Calculated properties

- Sn2Si5C4Ge3 (space group R3m), at 0.5 GPa: TM DOS within ~0.4 eV of E$_F$ 0.190 states/eV per atom
- BaRhTeO6 (space group P312): optPBE-vdW mean atomic volume 15.7 Å³/atom
- HfTa$_2$Mn$_3$ (space group P4/mmm, #123): DFT-PBEsol cell parameter a 3.054 angstrom, cell parameter along the c axis 9.212 angstrom, theoretical density 13.63 g cm⁻³, mean nearest-neighbor separation 2.628 angstrom
- Na$_2$MgTiS$_4$ (space group I-42m, #121): DFT (r2SCAN) hole effective mass m$_h$* harmonically averaged over directions 0.928 m_0, arithmetic mean of the Voigt and Reuss shear moduli 10.39 GPa, Young's modulus (Voigt–Reuss–Hill average) 28.30 GPa, c$_{11}$ 43.97 GPa, c$_{12}$ 28.93 GPa
- MgZr8 (space group P6/mmm): DFT-PBEsol calculated band-gap energy 0.00 eV
- CaWSe4 (space group I41/a): DFT-PBEsol median energy of optical excitations 2.800 eV, hole effective mass m$_h$* harmonically averaged over directions 0.866 m_0, arithmetic mean of the Voigt and Reuss shear moduli 7.93 GPa, Young's modulus (Voigt–Reuss–Hill average) 22.34 GPa, c$_{11}$ 69.50 GPa
- DyInSe$_2$ (space group R-3m, #166): MACE-MPA-0 (machine-learned potential) mean atomic volume 29.3 Å³/atom
- La$_2$CAt$_2$ (space group P-3m1, #164): HSE06+D3(BJ) calculated band-gap energy 0.95 eV
- hexagonal GaTe, at 8 GPa: r2SCAN+D3(BJ) DOS within ~0.2 eV of E$_F$ 0.018 states/eV per atom
- Pd4FeNi4 (space group I4/mmm): HSE12s calculated band-gap energy 0.00 eV
- Zn$_2$SnSiAs$_4$ (space group I-4, #82): DFT (r2SCAN) E$_{form}$ -0.27 eV/atom
- CsAgAu$_2$Se$_2$ (space group C2/m, #12): DFT-PBEsol (remark: without LO-TO splitting) highest-frequency Γ mode without LO–TO splitting 255 cm^-1
- Cd$_2$HgZn$_2$Te$_5$ (space group R3m, #160): DFT (r2SCAN) E$_{form}$ -0.47 eV/atom
- EuMg5 (space group F-43m): MACE-MPA-0 (machine-learned potential) Θ$_D$ (elastic) 241.0 K
- C$_{20}$H$_{17}$N$_3$O$_3$ (space group P1, #1), at 4 GPa: TPSS (remark: doubtful) hole effective mass m$_h$* harmonically averaged over directions 5.035 m_0
- Heusler MnFe$_2$Si: DFT (r2SCAN) DOS within ~0.2 eV of E$_F$ 0.964 states/eV per atom, average v$_F$ 2.945 10⁵ m/s, spin polarization near the Fermi level -33.51 %, maximum local spin moment 2.538 Bohr magnetons
- Mn3Sn2 (space group Pnma), -2.25% biaxial strain in the (001) plane, other dimensions held: PET-OMat-S (machine-learned potential) E$_{strained}$ − E$_{unstrained}$ 6.967 meV per atom, half-trace of the in-plane stress tensor (compression negative) -2.910 GPa
- Sc$_4$CGa$_2$ (space group I4/mmm, #139): hybrid DFT (HSE06) mean atomic volume 19.4 Å³/atom
- Sr3MnN3 (space group P63/m), +1% biaxial strain in the (0001) plane, other dimensions held: hybrid DFT (HSE06) calculated band-gap energy 0.00 eV
- C$_{31}$H$_{16}$Br$_2$N$_9$ (space group P-1, #2): rVV10 (remark: without LO-TO splitting) highest-frequency Γ mode without LO–TO splitting 3181 cm^-1
- ZrTaSnS6 (space group Cm), -1% biaxial strain in the (001) plane: r2SCAN+D3(BJ) cell parameter a 13.14 angstrom, lattice parameter b 3.522 angstrom, cell parameter along the c axis 8.672 angstrom, theoretical density 4.973 g cm⁻³, mean nearest-neighbor separation 2.493 angstrom, smallest first-neighbour distance of tin 2.547 angstrom
- Hf$_4$Fe$_4$Au$_2$Rh$_2$AlIn$_3$ (space group Fmm2, #42): HSE12s calculated band-gap energy 0.00 eV
- Ti$_3$Co$_5$Al$_2$ (space group P4/mmm, #123), (001) in-plane biaxial strain of +2.4%, no out-of-plane cell relaxation: DFT-PBEsol (remark: doubtful) net magnetization 0.24 Bohr magnetons per atom
- BaZn2As2 (space group P-3m1), +2% biaxial strain in the (0001) plane, other dimensions held: DFT (r2SCAN) calculated band-gap energy 0.37 eV; vs lab value: unstrained BaZn2As2 (tetragonal ThCr2Si2-type (beta), I4/mmm): band gap = 0.23 eV (ceramic, four-probe dc conductivity)
- alpha-SnO (space group P4/nmm, #129), +1.2% shear deformation between [001] and [110]: DFT (r2SCAN) (remark: doubtful: the gap is so narrow that the bands may be crossed or inverted) calculated band-gap energy 0.08 eV; vs lab value: unstrained SnO (P4/nmm): band gap = 0.7 eV (indirect, optical absorption)
- HfW2N (space group P4/nmm), on the lattice of HfTa2N: AM05 DOS within ~0.2 eV of E$_F$ 0.553 states/eV per atom
- Gd$_2$CN$_2$O$_2$ (space group P-3m1, #164), biaxial ε$_∥$ = +0.75%, (0001) plane: DD-RSH-CAM net magnetization 2.00 Bohr magnetons per atom
- Si2CN4 (space group Aea2), -4.5% biaxial strain in the (010) plane, other dimensions held: GLLB-SC hole effective mass m$_h$* harmonically averaged over directions 2.109 m_0
- MnCoNi$_2$Al$_4$ (space group P4/mmm, #123): DFT-PBEsol cell parameter a 4.063 angstrom, cell parameter along the c axis 5.648 angstrom, theoretical density 6.042 g cm⁻³, mean nearest-neighbor separation 2.463 angstrom
- MnAgCu$_2$ (space group R-3m, #166), at 15 GPa: OFR2 DOS within ~0.4 eV of E$_F$ 0.379 states/eV per atom, maximum local spin moment 3.742 Bohr magnetons
- MgZnSe2 (space group P-6m2): DFT (r2SCAN) lowest optical-branch frequency at the BZ center (negative for an imaginary mode) -118.2 cm^-1
- ScIn$_2$YN$_4$ (space group Pmm2, #25): r2SCAN50 calculated minimum direct band gap 5.309 eV